DFT results

Pd$_{5}$CdP in P4/mmm, no. 123, S at the P position, sublattice concentration 1/4 by PBEsol+DMFT => largest long-lived d-shell local moment in the paramagnetic state 0.017 μ_B, largest instantaneous d-shell moment m$_{inst}$ 0.682 μ_B
TiV2Ir in F-43m, neutral Ir vacancy, 32-atom cell by r2SCAN+D3(BJ) (remark: doubtful) => spin polarisation near the Fermi level -45.28 %, maximum site-projected spin moment 2.044 μ_B
Cs2TcF6 in P-3m1 by PET-OMAD-S (machine-learned potential) => average volume per atom 18 Å³ per atom [expt.: volume = 18.66 Å³/atom (200 K, diffraction)]
L12 TiIr$_{3}$ in Pm$\bar{3}$m, no. 221, Hf at the Ti position, sublattice concentration 1/8 by r2SCAN+SOC => electronic density of states near the Fermi level (within about 0.4 eV) 0.691 states/eV per atom
Fe$_{2}$Al in I4$_{1}$/amd, no. 141 by HSE06 (remark: doubtful: it includes the strain energy of another functional's geometry) => formation energy -0.1 eV atom⁻¹
Zr3Ti3NiSb2 in P31m, neutral Ti vacancy, 27-atom cell by r2SCAN => electronic density of states near the Fermi level (within about 0.4 eV) 0.897 states/eV per atom
Zr$_{6}$CI$_{12}$ in R$\bar{3}$, no. 148, Br at the I position (3-fold site), sublattice concentration 1/24 by LDA (remark: doubtful: it includes the strain energy of another functional's geometry) => energy of substitution -0.5 eV
Sr$_{2}$CuF$_{6}$ in Cmce, no. 64, neutral F vacancy (3-fold site), supercell size: 36 atoms by PBEsol => theoretical largest energy gap near the Fermi level 2.414 eV, theoretical energy gap between occupied and unoccupied states 0.026 eV
Hf$_{4}$CuZn(110) surface in P4/mmm, no. 123, film thickness 4.5 Å by vdW-DF => WF 3.6 eV
tetragonal red lead, Na at the Pb position (6-fold site), sublattice concentration 1/12 by r2SCAN => unit-cell edge length a 8.667 Å, c-axis length 6.769 Å, average nearest-neighbor distance at the 6-coordinate dopant site 2.342 Å, relative change in mean atomic volume -3.228 %
HgTeCl in P$\bar{1}$, no. 2, two-dimensional (2D) nanosheet, 1-layer by LDA => effective mass of electrons 0.36 m0
Nb$_{2}$WSi$_{2}$(100) surface in P4/mbm, no. 127, film thickness 13.1 Å by HSE12s => theoretical VBM–CBM gap 0.0 eV
Pd$_{5}$Ni$_{7}$(100) surface in C2/m, no. 12, film thickness 5.8 Å by PBEsol => WF 5.0 eV
Pt2PdGe in Fmmm by HSE06 => electronic density of states near the Fermi level (within about 0.4 eV) 0.212 states/eV per atom
C40 VSi2 in P6422, (11-20) surface, 7.6 Å film by PBEsol => electronic density of states near the Fermi level (within about 0.2 eV) 0.724 states/eV per atom
Sb$_{4}$SiSe$_{4}$S$_{4}$ in Imm2, no. 44 by HSE06 => ρ$_{calc}$ 4.452 g cm⁻³, avg. NN distance r$_{NN}$ 2.450 Å, unit-cell edge length a 7.945 Å, lattice parameter b 8.040 Å, c-axis length 11.20 Å, average distance from Se to the nearest atom 2.493 Å
MgAlGaSe$_{2}$Te$_{2}$ in C2, no. 5 by r2SCAN (remark: doubtful) => hole effective mass m$_{h}$* harmonically averaged over directions 0.406 m0
Sr$_{2}$MgIr$_{4}$Ge$_{3}$ in P$\bar{4}$m2, no. 115 by optB88-vdW => electronic density of states near the Fermi level (within about 0.4 eV) 0.382 states/eV per atom
TiNb$_{2}$C$_{2}$ in C2/c, no. 15, Ag at the Ti position, sublattice concentration 1/6 by PBEsol => electronic density of states near the Fermi level (within about 0.4 eV) 0.467 states/eV per atom
In$_{2}$AlPAs$_{2}$ in I$\bar{4}$m2, no. 119, neutral As-on-P antisite defect, pure-element reservoirs, 30-atom supercell by HSE06 (remark: doubtful: it includes the strain energy of another functional's geometry) => ΔE$_{f}$ -0.1 eV
Ta$_{2}$W(001) surface in I4/mmm, no. 139, film thickness 19.5 Å by r2SCAN => theoretical VBM–CBM gap 0.0 eV
barium trisulfide(100) surface in Aea2, no. 41, film thickness 10.3 Å by HISS+SOC (remark: doubtful: it includes the strain energy of another functional's geometry) => surface energy γ 0.3 J m-2
Pb$_{3}$SnO$_{6}$(11$\bar{2}$0) surface in R$\bar{3}$, no. 148, film thickness 5.9 Å by HSEsol => theoretical VBM–CBM gap 2.5 eV
CsRb$_{3}$Na$_{2}$As$_{2}$ in P3m1, no. 156 by HSE06 => ρ$_{calc}$ 3.215 g cm⁻³, avg. NN distance r$_{NN}$ 3.391 Å, unit-cell edge length a 5.428 Å, c-axis length 11.84 Å, average distance from Rb to its 11 nearest neighbors 3.717 Å, average distance from Cs to its 11 nearest neighbors 3.815 Å